Calculated properties

## gamma-WO3
HSE06+D3 results
calculated minimum direct band gap: 3.06 eV
observed: smallest direct gap 3.5 eV (direct optical gap, photoelectrochemical)

## Ba2B6O9(OH)4 (No. 4)
revPBE+D3 results
unit-cell edge length a: 6.872 angstrom
lattice constant b: 8.756 angstrom
c-axis lattice parameter: 8.497 angstrom
angle β between lattice vectors a and c: 100.80 °

## spinel CdCr2Se4
BLYP results
K0: 57 GPa
observed: bulk modulus 81 GPa (powder, 300 K, synchrotron XRD in helium)

## cubic La2O3 (Ia-3)
r2SCAN+D4 results
formation energy per atom: -3.73 eV/atom
observed: La2O3 (A-type hexagonal, P-3m1): formation enthalpy -1793.7 kJ/mol